Relaxed structures from a DFT study of Sn on C's site in Si2CN4 (Aea2)

They can include metastable forms and reference structures, such as a clean host or a free molecule. Learned potentials proposed many of the starting structures, and made any amorphous part.

A periodic cell (C11N48Si24Sn), relaxed in r2SCAN with forces of up to 0.31 eV/Å left:
84
Lattice="10.9346 0 0 5.4673 -6.963 -7.2743 5.4673 6.963 -7.2743" pbc="T T T"
C 16.4 -0.001 -14.333
N 13.814 -1.169 -11.855
N 19.256 -1.228 -11.872
C 13.679 0.029 -11.889
C 19.126 -0.025 -11.893
N 13.554 1.232 -11.866
N 18.986 1.171 -11.862
Si 7.608 -4.136 -9.675
Si 13.131 -4.146 -9.691
Si 10.401 -2.825 -9.707
Si 15.815 -2.754 -9.717
Si 11.471 2.831 -9.705
Si 16.988 2.754 -9.717
Si 8.737 4.146 -9.69
Si 14.266 4.14 -9.675
N 15.908 -1.096 -9.454
C 10.935 0.004 -9.466
C 16.404 0 -9.48
N 16.898 1.096 -9.452
N 10.643 -1.169 -9.44
N 11.226 1.176 -9.435
N 11.635 -3.754 -8.936
N 17.107 -3.559 -8.94
N 8.917 -3.29 -8.948
N 14.352 -3.222 -8.931
N 7.515 3.222 -8.93
N 12.955 3.301 -8.945
N 15.697 3.557 -8.936
N 10.234 3.757 -8.938
Si 11.478 -4.139 -7.266
Si 5.889 -3.913 -7.263
Si 8.726 -2.859 -7.286
Si 14.154 -2.744 -7.276
Si 7.717 2.739 -7.276
Si 13.139 2.858 -7.286
Si 15.981 3.903 -7.258
Si 10.389 4.137 -7.267
N 13.52 -1.179 -7.165
C 8.329 -0.03 -7.155
C 13.542 0.026 -7.159
N 8.356 1.176 -7.174
N 8.325 -1.234 -7.088
N 13.538 1.231 -7.108
N 11.112 -5.772 -7.036
N 15.927 -5.297 -6.993
N 5.925 5.293 -6.964
N 10.754 5.77 -7.032
N 7.469 -3.763 -6.53
N 12.995 -3.781 -6.518
N 10.236 -3.199 -6.516
N 15.713 -2.791 -6.509
N 6.159 2.781 -6.505
N 11.629 3.195 -6.515
N 8.873 3.781 -6.515
N 14.402 3.751 -6.529
Si 13.147 -4.166 -4.856
Si 7.646 -4.117 -4.856
Si 14.223 4.119 -4.859
Si 8.721 4.168 -4.853
Si 10.408 -2.823 -4.847
Si 4.916 -2.739 -4.802
Si 6.017 2.737 -4.797
Si 11.463 2.824 -4.845
N 10.852 -1.203 -4.603
C 10.935 0.001 -4.634
N 11.018 1.206 -4.588
N 5.316 -1.192 -4.265
C 5.465 0.002 -4.313
N 5.613 1.195 -4.243
N 6.126 -3.783 -4.113
N 11.618 -3.818 -4.111
N 3.403 -3.175 -4.091
N 8.868 -3.114 -4.099
N 13.002 3.123 -4.097
N 7.532 3.174 -4.092
N 4.807 3.787 -4.115
N 10.252 3.821 -4.112
N 3.012 -1.133 -2.21
C 2.637 0.004 -2.164
C 8.306 -0.001 -2.161
N 7.924 1.131 -2.213
N 8.801 -1.118 -2.001
N 2.159 1.126 -2.018
Sn 10.926 -0.01 -0.391

A periodic cell (C11N48Si24Sn, charge +2), relaxed in r2SCAN with forces of up to 0.47 eV/Å left:
84
Lattice="10.9346 0 0 5.4673 -6.963 -7.2743 5.4673 6.963 -7.2743" pbc="T T T"
C 16.355 0.077 -14.3
N 13.714 -1.028 -12.292
N 19.429 -1.123 -12.094
C 19.205 0.056 -11.971
C 13.704 0.142 -11.863
N 18.993 1.235 -11.803
N 13.597 1.305 -11.646
Si 7.661 -4.058 -9.749
Si 13.115 -4.125 -9.689
Si 10.384 -2.785 -9.706
Si 15.879 -2.849 -9.66
Si 11.386 2.847 -9.702
Si 16.923 2.768 -9.74
Si 8.683 4.215 -9.698
Si 14.124 4.183 -9.687
N 10.767 -1.149 -9.545
C 10.844 0.053 -9.494
N 16.254 -1.226 -9.377
C 16.442 -0.038 -9.41
N 16.63 1.155 -9.376
N 10.917 1.256 -9.395
N 17.093 -3.868 -8.95
N 7.482 3.215 -8.962
N 12.913 3.171 -8.964
N 15.648 3.69 -9.004
N 10.206 3.899 -8.971
N 11.604 -3.739 -8.945
N 8.875 -3.152 -8.939
N 14.361 -3.217 -8.945
Si 15.678 3.895 -7.355
Si 6.066 -4.347 -7.26
Si 11.431 -4.076 -7.264
Si 14.233 -2.898 -7.266
Si 8.716 -2.788 -7.262
Si 12.996 2.704 -7.306
Si 7.742 2.808 -7.323
Si 10.394 4.232 -7.293
N 13.3 1.069 -7.066
N 5.942 -6.025 -6.986
N 10.94 -5.683 -7.009
N 8.294 -1.161 -7.047
N 13.986 -1.245 -6.971
C 13.638 -0.093 -7.045
C 8.168 0.027 -7.024
N 10.79 5.835 -6.977
Sn 7.083 6.331 -7.042
N 8.029 1.229 -6.932
N 8.841 3.886 -6.561
N 7.544 -3.784 -6.496
N 12.958 -3.791 -6.522
N 15.713 -3.396 -6.517
N 10.247 -3.063 -6.517
N 11.529 3.185 -6.542
N 6.203 3.273 -6.493
N 14.254 3.631 -6.537
N 5.883 4.812 -6.523
Si 4.911 -2.846 -4.89
Si 11.402 2.893 -4.852
Si 8.71 4.226 -4.865
Si 14.182 4.174 -4.889
Si 13.109 -4.12 -4.843
Si 7.658 -4.032 -4.811
Si 10.398 -2.718 -4.835
C 5.509 -0.018 -4.76
N 5.684 1.18 -4.753
Si 5.988 2.816 -4.769
N 5.34 -1.207 -4.741
C 10.94 0.08 -4.552
N 10.859 -1.125 -4.516
N 11.036 1.283 -4.512
N 6.122 -3.769 -4.092
N 11.576 -3.773 -4.115
N 3.367 -3.069 -4.104
N 8.851 -3.028 -4.1
N 7.487 3.302 -4.081
N 12.908 3.319 -4.117
N 4.716 3.724 -4.085
N 10.205 3.9 -4.1
N 2.702 1.235 -2.456
C 2.745 0.067 -2.265
N 7.937 1.179 -2.273
C 8.181 0.008 -2.144
N 8.419 -1.169 -1.963
N 2.706 -1.121 -1.86

A periodic cell (C11N48Si24Sn, charge +4), relaxed in r2SCAN with forces of up to 0.15 eV/Å left:
84
Lattice="10.9346 0 0 5.4673 -6.963 -7.2743 5.4673 6.963 -7.2743" pbc="T T T"
C 16.388 0.049 -14.307
N 13.728 -0.995 -12.352
N 19.444 -1.108 -12.075
C 19.198 0.07 -11.967
C 13.724 0.172 -11.894
N 18.976 1.249 -11.816
N 13.642 1.33 -11.663
Si 7.632 -4.07 -9.764
Si 13.11 -4.103 -9.7
Si 10.354 -2.807 -9.709
Si 15.867 -2.837 -9.674
Si 11.382 2.832 -9.696
Si 16.894 2.769 -9.736
Si 8.67 4.193 -9.689
Si 14.115 4.207 -9.679
N 10.697 -1.168 -9.52
C 10.85 0.026 -9.468
C 16.446 -0.042 -9.399
N 11.001 1.22 -9.36
N 16.602 1.156 -9.376
N 16.294 -1.236 -9.348
N 17.06 -3.891 -8.959
N 7.458 3.2 -8.962
N 12.895 3.206 -8.958
N 15.627 3.695 -8.994
N 10.188 3.861 -8.973
N 11.597 -3.739 -8.946
N 8.847 -3.181 -8.937
N 14.348 -3.191 -8.946
Si 6.064 -4.335 -7.276
Si 11.448 -4.096 -7.264
Si 14.231 -2.867 -7.266
Si 8.734 -2.785 -7.275
Si 12.983 2.726 -7.3
Si 7.702 2.789 -7.326
Si 15.659 3.893 -7.346
Si 10.372 4.206 -7.302
C 13.664 -0.064 -7.052
N 13.298 1.087 -7.085
N 11.06 -5.72 -6.999
N 8.358 -1.164 -7.023
N 14.049 -1.207 -6.969
C 8.161 0.018 -7.005
N 10.734 5.818 -7.01
Sn 7.206 6.206 -7.049
N 6.311 -5.979 -6.933
N 7.967 1.209 -6.914
N 8.794 3.899 -6.579
N 7.504 -3.72 -6.486
N 12.953 -3.738 -6.517
N 15.702 -3.427 -6.522
N 10.229 -3.133 -6.51
N 6.168 3.248 -6.495
N 11.5 3.165 -6.542
N 14.233 3.656 -6.536
N 5.886 4.796 -6.521
Si 4.907 -2.853 -4.888
Si 8.688 4.229 -4.869
Si 14.162 4.185 -4.888
Si 13.102 -4.099 -4.842
Si 7.646 -4.015 -4.785
Si 10.383 -2.725 -4.837
N 5.367 -1.223 -4.8
C 5.526 -0.031 -4.773
Si 5.964 2.807 -4.769
Si 11.382 2.898 -4.848
N 5.702 1.166 -4.722
N 10.856 -1.122 -4.612
C 10.935 0.083 -4.583
N 11.032 1.283 -4.486
N 6.103 -3.791 -4.087
N 11.567 -3.763 -4.108
N 3.36 -3.052 -4.097
N 8.829 -2.994 -4.095
N 7.463 3.317 -4.087
N 12.884 3.335 -4.119
N 4.691 3.714 -4.085
N 10.18 3.909 -4.11
N 2.691 1.222 -2.496
C 2.738 0.068 -2.26
N 7.941 1.201 -2.269
C 8.181 0.031 -2.13
N 8.433 -1.142 -1.933
N 2.707 -1.115 -1.809

A periodic cell (C11N48Si24Sn, charge -2), relaxed in r2SCAN with forces of up to 0.20 eV/Å left:
84
Lattice="10.9346 0 0 5.4673 -6.963 -7.2743 5.4673 6.963 -7.2743" pbc="T T T"
C 16.436 -0.061 -14.331
N 19.245 -1.261 -11.79
N 13.981 -1.166 -11.779
C 19.095 -0.065 -11.833
N 18.963 1.136 -11.818
C 13.73 0.02 -11.745
N 13.545 1.202 -11.608
Si 13.118 -4.206 -9.75
Si 10.439 -2.846 -9.767
Si 14.15 4.033 -9.765
Si 7.687 -4.114 -9.669
Si 15.844 -2.867 -9.7
N 10.972 -1.241 -9.686
Si 11.422 2.802 -9.733
Si 16.883 2.79 -9.676
Si 8.686 4.143 -9.689
C 10.982 -0.036 -9.607
N 10.996 1.166 -9.484
N 16.116 -1.217 -9.434
C 16.368 -0.037 -9.442
N 16.633 1.136 -9.384
N 11.615 -3.838 -8.967
N 14.34 -3.279 -8.959
N 8.92 -3.102 -8.979
N 17.113 -3.729 -8.918
N 12.925 3.114 -8.949
N 7.468 3.188 -8.943
N 10.197 3.749 -8.942
N 15.65 3.729 -8.949
N 9.119 -0.887 -7.376
Si 11.46 -4.194 -7.288
Si 14.145 -2.859 -7.297
Si 8.879 -2.573 -7.32
Si 7.627 2.848 -7.262
Si 13.104 2.772 -7.279
Si 10.382 4.098 -7.269
Si 15.884 4.192 -7.253
Si 6.167 -3.797 -7.177
N 13.562 -1.268 -7.158
C 8.598 0.183 -7.175
Sn 15.844 -6.472 -7.067
C 13.533 -0.063 -7.106
N 11.069 -5.823 -7.036
N 13.485 1.139 -7
N 10.883 5.699 -7.02
N 8.124 1.263 -6.933
N 5.579 5.633 -6.826
N 6.078 2.996 -6.57
N 12.978 -3.874 -6.522
N 10.275 -3.221 -6.534
N 7.523 -3.018 -6.465
N 15.665 -3.01 -6.533
N 11.569 3.082 -6.519
N 14.307 3.746 -6.542
N 8.846 3.846 -6.528
N 6.491 -5.237 -6.361
Si 7.459 -4.286 -5.099
Si 5.992 2.776 -4.892
Si 14.175 4.083 -4.874
Si 13.094 -4.203 -4.834
Si 10.32 -2.931 -4.833
Si 4.859 -2.79 -4.825
Si 11.443 2.733 -4.833
Si 8.721 4.179 -4.845
N 10.747 -1.288 -4.568
C 10.915 -0.096 -4.586
N 5.083 -1.16 -4.45
C 5.413 -0.005 -4.522
N 11.088 1.103 -4.543
N 5.732 1.153 -4.51
N 11.574 -3.879 -4.096
N 6.092 -3.725 -4.092
N 8.818 -3.301 -4.143
N 3.343 -3.199 -4.091
N 12.958 3.125 -4.092
N 7.481 3.218 -4.126
N 4.743 3.685 -4.132
N 10.226 3.711 -4.096
N 7.95 1.106 -2.369
C 8.112 -0.092 -2.325
N 8.264 -1.284 -2.237
N 2.897 -1.176 -2.158
C 2.757 0.022 -2.169
N 2.633 1.223 -2.138

A periodic cell (C11N48Si24Sn, charge -4), relaxed in r2SCAN with forces of up to 0.17 eV/Å left:
84
Lattice="10.9346 0 0 5.4673 -6.963 -7.2743 5.4673 6.963 -7.2743" pbc="T T T"
C 16.39 0.064 -14.328
Sn 20.448 0.167 -14.19
C 19.255 0.072 -12.231
N 13.823 -1.153 -11.859
C 13.687 0.047 -11.873
N 13.573 1.246 -11.801
N 19.173 -1.14 -11.75
N 18.797 1.161 -11.651
Si 7.748 -4.021 -9.782
Si 13.211 -4.26 -9.672
Si 10.474 -2.794 -9.738
Si 15.935 -2.787 -9.684
Si 11.467 2.855 -9.745
Si 16.968 2.868 -9.702
Si 8.76 4.208 -9.732
C 10.896 0.05 -9.57
N 10.918 1.256 -9.607
Si 14.181 4.219 -9.637
N 10.877 -1.152 -9.465
N 16.181 -1.127 -9.406
C 16.412 0.054 -9.434
N 16.591 1.246 -9.369
N 17.193 -3.696 -8.963
N 14.422 -3.199 -8.957
N 12.988 3.083 -8.982
N 7.553 3.25 -8.956
N 10.277 3.854 -8.963
N 11.696 -3.729 -8.946
N 8.978 -3.128 -8.946
N 15.738 3.79 -8.938
Si 6.057 -4.259 -7.286
Si 11.513 -4.094 -7.283
Si 14.27 -2.884 -7.278
Si 8.791 -2.788 -7.281
N 12.853 0.895 -7.309
Si 13.042 2.601 -7.318
Si 7.747 2.853 -7.295
Si 10.436 4.198 -7.282
C 13.376 -0.181 -7.151
Si 15.765 3.866 -7.212
C 8.35 0.052 -7.106
N 8.316 1.258 -7.134
N 5.785 -5.829 -7.006
N 10.997 -5.696 -7.035
N 8.399 -1.15 -7.023
N 10.807 5.828 -7.012
N 13.861 -1.267 -6.947
N 15.793 -3.138 -6.554
N 13.043 -3.851 -6.524
N 7.59 -3.74 -6.529
N 10.323 -3.086 -6.515
N 6.237 3.045 -6.542
N 14.39 3.102 -6.483
N 11.617 3.214 -6.539
N 8.917 3.868 -6.525
N 15.531 5.259 -6.357
Si 14.439 4.389 -5.12
Si 7.72 -4.089 -4.859
Si 4.959 -2.806 -4.888
Si 13.165 -4.223 -4.813
Si 10.431 -2.738 -4.821
Si 6.083 2.815 -4.836
Si 11.576 2.94 -4.832
Si 8.771 4.182 -4.829
N 5.261 -1.176 -4.572
N 10.783 -1.093 -4.597
C 5.517 0.001 -4.593
C 10.957 0.105 -4.6
N 5.748 1.178 -4.567
N 11.137 1.295 -4.563
N 13.076 3.287 -4.151
N 6.2 -3.721 -4.124
N 11.659 -3.69 -4.089
N 3.454 -3.17 -4.116
N 8.926 -3.126 -4.078
N 7.603 3.167 -4.089
N 4.864 3.763 -4.099
N 10.306 3.88 -4.105
C 2.8 0.085 -2.261
N 2.694 1.281 -2.274
N 2.921 -1.123 -2.211
N 7.944 1.099 -2.189
N 8.229 -1.196 -2.13
C 8.43 0.008 -1.652

A periodic cell (C11N48Si24Sn, charge -3, atomic moments summing to 0.6 μB), relaxed in r2SCAN with forces of up to 0.22 eV/Å left:
84
Lattice="10.9346 0 0 5.4673 -6.963 -7.2743 5.4673 6.963 -7.2743" pbc="T T T"
C 16.39 0.063 -14.324
Sn 20.476 0.2 -14.188
C 19.173 0.06 -12.042
N 13.82 -1.144 -11.854
C 13.696 0.057 -11.875
N 13.593 1.257 -11.805
N 19.185 -1.158 -11.725
N 18.781 1.192 -11.61
Si 7.755 -4.019 -9.787
Si 13.203 -4.226 -9.689
Si 10.478 -2.796 -9.735
Si 15.943 -2.792 -9.682
Si 11.464 2.848 -9.745
Si 16.966 2.877 -9.694
Si 8.765 4.218 -9.731
C 10.896 0.047 -9.571
N 10.908 1.254 -9.607
Si 14.186 4.187 -9.637
N 10.878 -1.156 -9.476
N 16.183 -1.13 -9.393
C 16.408 0.054 -9.43
N 16.597 1.246 -9.388
N 17.199 -3.708 -8.965
N 14.434 -3.231 -8.95
N 12.989 3.076 -8.979
N 7.554 3.259 -8.958
N 10.282 3.858 -8.967
N 11.697 -3.733 -8.939
N 8.976 -3.116 -8.947
N 15.736 3.797 -8.925
Si 6.077 -4.277 -7.295
Si 11.504 -4.097 -7.273
Si 14.274 -2.903 -7.272
Si 8.79 -2.773 -7.279
N 12.848 0.87 -7.314
Si 13.042 2.573 -7.317
Si 7.747 2.865 -7.294
Si 10.444 4.198 -7.285
C 13.377 -0.204 -7.156
Si 15.75 3.865 -7.198
N 5.839 -5.87 -7.053
C 8.341 0.062 -7.099
N 8.303 1.268 -7.13
N 10.991 -5.695 -7.027
N 13.868 -1.287 -6.955
N 8.393 -1.14 -7.015
N 10.824 5.826 -7.012
N 15.792 -3.19 -6.552
N 13.038 -3.861 -6.512
N 7.593 -3.737 -6.532
N 10.323 -3.077 -6.513
N 6.238 3.077 -6.54
N 14.393 3.061 -6.48
N 11.625 3.21 -6.541
N 8.922 3.875 -6.528
N 15.457 5.257 -6.347
Si 14.422 4.333 -5.116
Si 7.725 -4.086 -4.862
Si 4.969 -2.813 -4.895
Si 13.152 -4.18 -4.804
Si 10.424 -2.718 -4.822
Si 6.083 2.816 -4.84
Si 11.575 2.946 -4.834
Si 8.776 4.197 -4.836
N 5.279 -1.18 -4.615
N 10.773 -1.078 -4.584
C 5.528 -0.001 -4.621
C 10.965 0.117 -4.588
N 5.765 1.175 -4.577
N 11.158 1.305 -4.545
N 13.079 3.321 -4.156
N 6.204 -3.727 -4.123
N 11.65 -3.672 -4.082
N 3.463 -3.173 -4.116
N 8.922 -3.113 -4.075
N 7.601 3.184 -4.094
N 4.858 3.756 -4.097
N 10.31 3.888 -4.105
C 2.812 0.094 -2.282
N 7.936 1.108 -2.258
N 2.712 1.292 -2.299
N 2.928 -1.113 -2.23
N 8.241 -1.218 -2.097
C 8.355 0.01 -1.767

A periodic cell (C11N48Si24Sn, charge -1, atomic moments summing to 0.6 μB), relaxed in r2SCAN with forces of up to 0.21 eV/Å left:
84
Lattice="10.9346 0 0 5.4673 -6.963 -7.2743 5.4673 6.963 -7.2743" pbc="T T T"
C 16.403 -0.002 -14.314
N 13.505 1.218 -11.951
N 19.298 -1.219 -11.943
C 13.645 0.023 -11.901
C 19.158 -0.024 -11.897
N 13.817 -1.166 -11.78
N 18.985 1.165 -11.778
Si 13.139 -4.177 -9.699
Si 7.669 -4.074 -9.681
Si 10.429 -2.825 -9.72
Si 15.844 -2.796 -9.701
Si 11.441 2.825 -9.72
Si 16.96 2.8 -9.7
Si 14.202 4.076 -9.681
Si 8.731 4.178 -9.7
N 10.806 -1.197 -9.495
C 10.936 0 -9.525
C 16.401 0.002 -9.463
N 11.065 1.197 -9.489
N 16.026 -1.141 -9.439
N 16.775 1.146 -9.428
N 11.636 -3.789 -8.939
N 17.12 -3.644 -8.937
N 14.366 -3.248 -8.936
N 8.918 -3.138 -8.948
N 12.952 3.14 -8.948
N 7.503 3.253 -8.936
N 15.685 3.649 -8.935
N 10.234 3.788 -8.941
Si 11.485 -4.15 -7.262
Si 8.773 -2.771 -7.27
Si 14.171 -2.805 -7.278
Si 7.699 2.805 -7.278
Si 13.097 2.77 -7.271
Si 10.387 4.146 -7.263
Si 5.942 -3.976 -7.231
N 13.47 -1.268 -7.171
N 8.392 1.264 -7.18
Si 15.926 3.979 -7.228
C 13.456 -0.064 -7.116
C 8.411 0.061 -7.116
N 11.053 -5.765 -7.009
N 8.471 -1.136 -7
N 13.4 1.133 -7.009
N 10.817 5.762 -7.014
N 5.342 -5.425 -6.763
N 5.578 5.431 -6.751
N 13.017 -3.854 -6.517
N 7.512 -3.648 -6.527
N 10.279 -3.167 -6.515
N 15.724 -2.824 -6.533
N 6.147 2.828 -6.532
N 11.59 3.163 -6.514
N 14.357 3.646 -6.525
N 8.855 3.85 -6.517
Si 7.645 -4.114 -4.887
Si 14.225 4.114 -4.886
Si 13.157 -4.185 -4.838
Si 4.918 -2.751 -4.828
Si 10.41 -2.83 -4.832
Si 6.018 2.751 -4.827
Si 11.459 2.828 -4.83
Si 8.713 4.185 -4.839
N 10.789 -1.199 -4.554
C 10.933 0 -4.583
N 11.077 1.198 -4.546
C 5.469 0 -4.37
N 5.288 -1.187 -4.319
N 5.651 1.188 -4.31
N 11.63 -3.808 -4.103
N 6.144 -3.75 -4.111
N 3.408 -3.172 -4.097
N 8.888 -3.191 -4.094
N 7.527 3.172 -4.096
N 12.982 3.19 -4.095
N 4.791 3.749 -4.111
N 10.24 3.809 -4.104
N 2.979 -1.127 -2.204
C 8.143 -0.061 -2.209
C 2.795 0.064 -2.21
N 7.96 1.13 -2.204
N 8.359 -1.248 -2.133
N 2.575 1.25 -2.132
Sn 10.94 -0.002 -0.649

A periodic cell (C11N48Si24Sn, charge +3, atomic moments summing to 0.7 μB), relaxed in r2SCAN with forces of up to 0.23 eV/Å left:
84
Lattice="10.9346 0 0 5.4673 -6.963 -7.2743 5.4673 6.963 -7.2743" pbc="T T T"
C 16.347 0.082 -14.305
N 13.731 -1.004 -12.33
N 19.421 -1.11 -12.086
C 19.194 0.069 -11.966
C 13.711 0.163 -11.866
N 18.989 1.25 -11.808
N 13.622 1.318 -11.632
Si 7.639 -4.064 -9.763
Si 13.111 -4.109 -9.69
Si 10.361 -2.794 -9.702
Si 15.867 -2.836 -9.672
Si 11.384 2.83 -9.697
Si 16.893 2.77 -9.745
Si 8.676 4.181 -9.702
Si 14.114 4.204 -9.68
N 10.697 -1.155 -9.523
C 10.819 0.042 -9.472
N 16.328 -1.242 -9.374
C 16.458 -0.044 -9.413
N 10.934 1.242 -9.369
N 16.595 1.156 -9.387
N 17.062 -3.899 -8.957
N 7.461 3.201 -8.963
N 12.903 3.183 -8.961
N 15.632 3.699 -8.996
N 10.194 3.879 -8.974
N 11.598 -3.735 -8.948
N 8.851 -3.183 -8.935
N 14.349 -3.18 -8.946
Si 6.084 -4.311 -7.273
Si 11.442 -4.066 -7.265
Si 14.235 -2.869 -7.262
Si 8.727 -2.798 -7.265
Si 12.985 2.719 -7.302
Si 7.703 2.774 -7.329
Si 15.665 3.89 -7.35
Si 10.375 4.229 -7.306
N 13.289 1.086 -7.055
N 6.357 -6.024 -6.957
N 11.021 -5.69 -6.998
N 8.304 -1.177 -7.031
N 14.042 -1.21 -6.961
C 13.658 -0.067 -7.034
C 8.157 0.01 -7.011
N 10.661 5.853 -6.999
Sn 7.323 6.118 -7.044
N 8 1.211 -6.92
N 8.773 3.933 -6.585
N 7.538 -3.791 -6.481
N 12.958 -3.753 -6.524
N 15.715 -3.428 -6.527
N 10.24 -3.085 -6.513
N 6.169 3.246 -6.495
N 11.502 3.192 -6.545
N 14.239 3.655 -6.538
N 5.891 4.804 -6.534
Si 13.101 -4.107 -4.851
Si 4.912 -2.851 -4.897
Si 11.389 2.896 -4.853
Si 8.691 4.214 -4.852
Si 14.162 4.189 -4.89
Si 7.654 -4.012 -4.786
Si 10.392 -2.712 -4.836
N 5.368 -1.222 -4.784
C 5.52 -0.03 -4.769
Si 5.957 2.806 -4.765
N 5.685 1.169 -4.727
N 10.858 -1.115 -4.562
C 10.932 0.09 -4.569
N 11.025 1.292 -4.495
N 6.108 -3.785 -4.09
N 11.569 -3.768 -4.115
N 3.364 -3.057 -4.105
N 8.838 -2.999 -4.096
N 7.462 3.308 -4.084
N 12.89 3.332 -4.118
N 4.693 3.726 -4.084
N 10.185 3.903 -4.11
N 2.685 1.218 -2.504
C 2.733 0.065 -2.269
N 7.961 1.201 -2.276
C 8.181 0.027 -2.136
N 8.411 -1.15 -1.938
N 2.708 -1.12 -1.822

A periodic cell (C11N48Si24Sn, charge +3, atomic moments summing to 0.7 μB), relaxed in r2SCAN with forces of up to 0.17 eV/Å left:
84
Lattice="10.9346 0 0 5.4673 -6.963 -7.2743 5.4673 6.963 -7.2743" pbc="T T T"
C 16.594 -0.114 -14.323
N 19.193 1.175 -12.172
N 13.829 -1.296 -11.889
C 13.658 -0.104 -11.868
C 19.228 -0.01 -11.76
N 13.479 1.085 -11.793
N 19.298 -1.173 -11.561
Si 14.245 4.144 -9.774
Si 7.708 -4.205 -9.682
Si 13.179 -4.084 -9.702
Si 15.945 -2.812 -9.702
Si 11.537 2.804 -9.672
Si 16.934 2.84 -9.656
Si 8.769 4.124 -9.655
Si 10.423 -2.799 -9.646
N 16.352 -1.181 -9.442
C 11.038 -0.015 -9.359
C 16.387 0.031 -9.441
N 11.25 1.172 -9.362
N 16.421 1.244 -9.396
N 10.83 -1.205 -9.297
N 7.548 3.106 -8.95
N 15.773 3.994 -8.952
N 17.099 -3.881 -8.947
N 11.649 -3.839 -8.95
N 8.9 -3.196 -8.934
N 14.392 -3.112 -8.949
N 13.047 3.274 -8.925
N 10.292 3.748 -8.935
Si 6 -4.33 -7.291
Si 11.511 -4.202 -7.295
Si 8.708 -2.893 -7.254
Si 14.307 -2.693 -7.283
Si 7.645 2.771 -7.262
Si 13.243 2.916 -7.251
Si 10.417 4.032 -7.259
Si 15.897 4.43 -7.271
N 16.095 -5.982 -7.108
Sn 14.024 -5.928 -7.052
N 15.62 6.577 -7.13
N 11.71 -5.964 -7.046
C 8.079 -0.083 -6.967
C 13.824 0.106 -6.984
N 7.785 1.096 -6.972
N 13.734 1.308 -6.98
N 10.693 5.75 -6.999
N 8.355 -1.266 -6.908
N 13.92 -1.108 -6.929
N 13.109 -3.838 -6.564
N 7.525 -3.973 -6.539
N 10.261 -3.356 -6.53
N 15.759 -3.272 -6.518
N 11.705 3.189 -6.507
N 6.181 3.43 -6.516
N 8.937 3.643 -6.51
N 14.38 4.039 -6.492
Si 10.44 -2.895 -4.874
Si 5.995 2.866 -4.87
Si 7.693 -4.264 -4.842
Si 13.205 -4.078 -4.793
Si 5.026 -2.813 -4.847
N 5.537 1.242 -4.75
Si 11.515 2.756 -4.842
Si 8.779 4.059 -4.848
Si 14.236 4.143 -4.765
N 10.821 -1.27 -4.708
N 5.388 -1.173 -4.68
C 10.992 -0.074 -4.698
C 5.465 0.034 -4.737
N 11.156 1.12 -4.638
N 6.207 -3.806 -4.078
N 11.679 -3.837 -4.092
N 8.945 -3.289 -4.125
N 3.49 -3.157 -4.074
N 7.547 3.083 -4.1
N 13.03 3.136 -4.089
N 10.296 3.731 -4.09
N 4.828 3.843 -4.059
N 8.321 -1.129 -2.546
C 8.256 0.031 -2.342
N 2.888 -1.245 -2.056
C 2.765 -0.047 -2.127
N 2.645 1.152 -2.117
N 8.222 1.222 -1.929

A periodic cell (C11N48Si24Sn, charge +1, atomic moments summing to 0.7 μB), relaxed in r2SCAN with forces of up to 0.15 eV/Å left:
84
Lattice="10.9346 0 0 5.4673 -6.963 -7.2743 5.4673 6.963 -7.2743" pbc="T T T"
C 16.395 -0.008 -14.266
Sn 10.929 -0.009 -13.2
N 19.853 -0.962 -12.083
N 12.938 0.946 -12.082
C 13.572 -0.114 -11.926
C 19.221 0.099 -11.922
N 14.023 -1.206 -11.795
N 18.774 1.191 -11.782
Si 13.163 -4.179 -9.674
Si 7.687 -4.1 -9.711
Si 10.439 -2.841 -9.679
Si 15.875 -2.835 -9.708
Si 11.419 2.824 -9.679
Si 16.918 2.817 -9.71
Si 14.172 4.083 -9.711
Si 8.693 4.163 -9.675
N 16.263 -1.206 -9.517
C 10.929 -0.008 -9.452
C 16.396 -0.009 -9.537
N 16.528 1.189 -9.522
N 10.849 -1.213 -9.445
N 11.007 1.196 -9.443
N 11.639 -3.824 -8.931
N 17.104 -3.765 -8.945
N 8.907 -3.161 -8.943
N 14.365 -3.174 -8.938
N 12.949 3.148 -8.943
N 7.493 3.157 -8.938
N 15.688 3.746 -8.947
N 10.219 3.808 -8.933
Si 11.469 -4.157 -7.254
Si 5.903 -4.053 -7.27
Si 8.705 -2.858 -7.262
Si 14.169 -2.748 -7.277
Si 7.688 2.729 -7.278
Si 13.151 2.841 -7.263
Si 15.955 4.032 -7.272
Si 10.39 4.138 -7.255
N 13.638 -1.157 -7.083
N 8.213 1.138 -7.088
N 15.906 -5.457 -6.998
C 8.223 -0.067 -7.04
C 13.633 0.048 -7.04
N 5.953 5.435 -6.995
N 10.75 5.762 -6.958
N 11.105 -5.779 -6.945
N 8.24 -1.27 -6.936
N 13.618 1.252 -6.943
N 7.477 -3.869 -6.549
N 12.988 -3.768 -6.513
N 10.23 -3.189 -6.527
N 15.726 -2.924 -6.519
N 6.134 2.906 -6.516
N 11.627 3.172 -6.524
N 8.871 3.747 -6.514
N 14.382 3.849 -6.549
Si 7.57 -4.222 -4.877
Si 10.333 -2.82 -4.853
Si 11.523 2.801 -4.851
Si 14.288 4.206 -4.878
Si 13.085 -4.076 -4.84
Si 4.904 -2.766 -4.809
Si 6.02 2.749 -4.806
Si 8.772 4.059 -4.84
N 10.529 -1.153 -4.59
C 10.929 -0.01 -4.61
N 11.327 1.135 -4.586
N 5.247 -1.19 -4.366
C 5.461 -0.009 -4.409
N 5.673 1.173 -4.358
N 6.102 -3.796 -4.095
N 11.599 -3.702 -4.091
N 8.859 -3.378 -4.098
N 3.4 -3.198 -4.08
N 7.525 3.18 -4.078
N 13.001 3.36 -4.099
N 10.258 3.689 -4.09
N 4.821 3.78 -4.097
N 8.327 -1.242 -2.291
C 2.712 0.025 -2.259
C 8.213 -0.04 -2.258
N 2.603 1.228 -2.29
N 2.827 -1.174 -2.187
N 8.092 1.159 -2.185
